DFT results

## Au5Zn3 (#123)
HISS results
calculated band gap: 0.00 eV

## Sn2Te2Se (Cmc21)
SevenNet-l3i5 (machine-learned potential) results
lowest optical phonon at the zone centre (negative if imaginary): 25.12 cm⁻¹

## CdGa2O4 (#111)
optB88-vdW results
calculated smallest direct gap: 1.442 eV
lab value: CdGa2O4 (Fd-3m): band gap = 3.5 eV (powder, diffuse reflectance)

## TaPt6Pb (P4/mmm)
HSE results
remark: without LO-TO splitting
top optical phonon: 178 cm⁻¹

## CuSe4W (#13)
DFT-LDA results
volume: 20.0 Å³ per atom

## OSc3Ti (#221)
r²SCAN results
remark: not the ground state
density of states within about 0.2 eV of the Fermi level: 0.836 states/eV per atom
spin polarisation near the Fermi level: -39.40 %

## Ge2Sn3 (#8), +2.4% shear, axes [100] and [010]
PET-MAD-S 1.6 (machine-learned potential) results
energy relative to the unstrained cell: 0.775 meV/atom
shear stress: 0.412 GPa

## Br6Pb2Sr (#166)
MS0 results
remark: doubtful: it includes the strain energy of another functional's geometry
energy of formation: -1.43 eV per atom

## MoZn (#139), -2% equibiaxial strain in (100)
optPBE-vdW results
density of states within about 0.2 eV of the Fermi level: 0.399 states/eV per atom

## LaZnAl2Sn (I4mm)
optB86b-vdW results
remark: doubtful: it includes the strain energy of another functional's geometry
energy of formation: -0.40 eV per atom

## C7H5IO2 (P21), at 4.5 GPa
PET-OMat-S+D3(BJ) (machine-learned potential) results
volume: 9.6 Å³ per atom
lab value: C7H5IO2 (P21) at ambient pressure: volume = 11.98 Å³/atom (153 K, diffraction)

## Hg2Zn3Se4Te (R3m)
r²SCAN50 results
calculated band gap: 2.94 eV

## InBi (P-6m2), +2% uniaxial strain along [0001]
HSE results
remark: doubtful: it relaxed to a cell whose proportions differ from the given one's by over 8%
calculated band gap: 0.00 eV

## Sn3GeO8 (Pmmm), -1% biaxial strain in the (010) plane
r²SCAN results
calculated band gap: 1.73 eV

## MnO4 (#10), FM
r²SCAN+D3(BJ) results
net moment: 0.20 μB per atom

## Al5Mn4Ni (#123)
GGA-PBEsol results
energy of formation: -0.33 eV per atom

## C9H5N (#2), +1.5% equibiaxial strain in (001)
r²SCAN+D3(BJ) results
volume: 11.1 Å³ per atom
lab value: unstrained C9H5N (P-1): volume = 11.57 Å³/atom (173 K, diffraction)

## BFe2 (#140), at 3 GPa
rSCAN results
density of states within about 0.2 eV of the Fermi level: 0.441 states/eV per atom
spin polarisation near the Fermi level: -56.22 %
largest spin moment on one atom: 2.468 μB
lab value: BFe2 (tetragonal CuAl2-type, I4/mcm) at ambient pressure: ordered moment = 1.9 μB (for Fe)

## CTi2 (#164)
GGA-PBEsol results
energy of formation: -0.67 eV per atom

## Cd3InTa2Pd18 (I4mm)
r²SCAN+SOC results
density of states within about 0.4 eV of the Fermi level: 0.580 states/eV per atom

## FeTi2V3 (#166)
HSE results
elastic constant C33: 331.0 GPa
elastic constant C44: 88.46 GPa
Poisson's ratio (Hill average): 0.320
longitudinal speed of sound in a polycrystal: 7.039 km/s
transverse speed of sound in a polycrystal: 3.624 km/s
elastic Debye temperature: 503.5 K

## moganite (SiO2) (C2/c), +1.6% biaxial strain in the (010) plane, other dimensions held
r²SCAN results
calculated smallest direct gap: 6.639 eV
lab value: unstrained SiO2 (P42/mnm): optical gap = 8.75 eV (single crystal, 290 K, optical absorption threshold)

## C12H8Br2AgN4 (#2)
rVV10 results
volume: 12.4 Å³ per atom

## La3LuSc2O9 (P3m1)
DD-PBE0 results
calculated band gap: 4.77 eV